{"compound": "thallium(I) sulfide (Tl₂S)", "space_group": "R3", "system": "using the r2SCAN-rVV10 relaxed structure", "method": "HSE", "calculated smallest direct band-gap energy E_g,dir [eV]": 1.50, "measured": "band gap = 1.12 eV (anti-CdI2-type superstructure, optical absorption)"}
{"compound": "Na₂Be₄(B₂O₅)(BO₃)₂", "space_group": "P1", "method": "r²SCAN0", "calculated smallest direct band-gap energy E_g,dir [eV]": 7.98}
{"compound": "scheelite-type strontium molybdate", "method": "LAK", "calculated smallest direct band-gap energy E_g,dir [eV]": 4.19}
{"compound": "ErCl3", "space_group": "C2/m", "method": "r²SCAN0", "remark": "4f levels left out", "calculated smallest direct band-gap energy E_g,dir [eV]": 7.52}
{"compound": "SnP₂S₆", "space_group": "R3", "system": "using the r2SCAN-rVV10 relaxed structure", "method": "HSE06 with spin-orbit coupling", "calculated smallest direct band-gap energy E_g,dir [eV]": 2.36}
{"compound": "NiPS3", "space_group": "C2/m", "method": "HSE", "calculated smallest direct band-gap energy E_g,dir [eV]": 3.14, "measured": "band gap = 1.6 eV (monoclinic, approximate)"}
{"compound": "lead sesquioxide (Pb₂O₃)", "space_group": "P2₁/c", "method": "r²SCAN+D3", "calculated smallest direct band-gap energy E_g,dir [eV]": 1.54}
{"compound": "SrBi₂O₆", "space_group": "P-31m", "method": "vdW-DF3-opt2", "calculated smallest direct band-gap energy E_g,dir [eV]": 1.42}
{"compound": "NaB₁₅", "space_group": "Imma", "system": "geometry: r2SCAN", "method": "mTASK", "calculated smallest direct band-gap energy E_g,dir [eV]": 0.19}
{"compound": "hexagonal lanthanum bromide", "space_group": "P6₃/m", "system": "using the r2SCAN-rVV10 relaxed structure", "method": "HSE", "calculated smallest direct band-gap energy E_g,dir [eV]": 4.64, "measured": "optical gap = 5.4 eV (10 K, synchrotron luminescence excitation spectra)"}
{"compound": "InAlP₂", "space_group": "I-42d", "system": "geometry: r2SCAN", "method": "CAM-B3LYP", "calculated smallest direct band-gap energy E_g,dir [eV]": 5.03, "measured": "In0.5Al0.5P (zincblende random alloy, F-43m): smallest direct gap = 2.6 eV (film, low-temperature optical absorption)"}
{"compound": "BaAl₄Se₇", "space_group": "Pc", "system": "using the r2SCAN-rVV10 relaxed structure", "method": "HISS", "calculated smallest direct band-gap energy E_g,dir [eV]": 3.74}
{"compound": "alpha-MoO3", "space_group": "Pnma", "system": "on the r2SCAN+rVV10 structure", "method": "B3LYP", "remark": "it relaxed far from the starting structure", "calculated smallest direct band-gap energy E_g,dir [eV]": 4.56, "measured": "MoO3 (orthorhombic alpha-MoO3, Pnma): smallest direct gap = 3.2 eV (nanostructure, diffuse reflectance spectroscopy)"}
{"compound": "chalcostibite copper antimony disulfide", "method": "r²SCAN+rVV10, corrected for spin-orbit coupling", "calculated smallest direct band-gap energy E_g,dir [eV]": 1.01, "measured": "smallest direct gap = 1.6 eV (300 K, optical absorption)"}
{"compound": "Cs3Bi2Br9", "space_group": "P-3m1", "method": "PBE0", "calculated smallest direct band-gap energy E_g,dir [eV]": 3.98, "measured": "optical gap = 2.58 eV (layered vacancy-ordered triple perovskite, powder, 300 K, diffuse reflectance)"}
{"compound": "α-silver gallium oxide", "space_group": "R-3m", "method": "r²SCAN+D3", "calculated smallest direct band-gap energy E_g,dir [eV]": 2.37, "measured": "AgGaO2 (β, cristobalite structure, Pna21): band gap = 2.18 eV"}
{"compound": "Sr2(VO)3(SeO3)5", "space_group": "Pnma", "method": "LAK", "calculated smallest direct band-gap energy E_g,dir [eV]": 2.06}
{"compound": "paraelectric antimony sulfoiodide", "system": "using the r2SCAN-rVV10 relaxed structure", "method": "B3LYP", "remark": "it relaxed far from the starting structure", "calculated smallest direct band-gap energy E_g,dir [eV]": 2.78, "measured": "smallest direct gap = 1.88 eV (paraelectric, along c, 298 K, E parallel to c, absorption edge)"}
{"compound": "calcium carbide (CaC₂)", "space_group": "I4/mmm", "method": "AM05", "calculated smallest direct band-gap energy E_g,dir [eV]": 2.23}
{"compound": "SrCd2Sb2", "space_group": "P-3m1", "system": "on the r2SCAN+rVV10 structure", "method": "B3LYP", "calculated smallest direct band-gap energy E_g,dir [eV]": 0.92}
{"compound": "Li2ZnSnSe4", "space_group": "Pc", "method": "HSE06+D3", "calculated smallest direct band-gap energy E_g,dir [eV]": 2.70, "measured": "band gap = 2.0 eV (monoclinic)"}
{"compound": "rhombohedral Sb2Te3", "space_group": "R-3m", "system": "on the r2SCAN+rVV10 structure", "method": "DD-RSH-CAM", "calculated smallest direct band-gap energy E_g,dir [eV]": 0.30}
{"compound": "perovskite KCuF3", "space_group": "I4/mcm", "method": "LAK", "calculated smallest direct band-gap energy E_g,dir [eV]": 1.56}
{"compound": "rutile nickel(II) fluoride", "space_group": "P4₂/mnm", "method": "B3LYP", "calculated smallest direct band-gap energy E_g,dir [eV]": 5.64, "measured": "band gap = 9.0 eV"}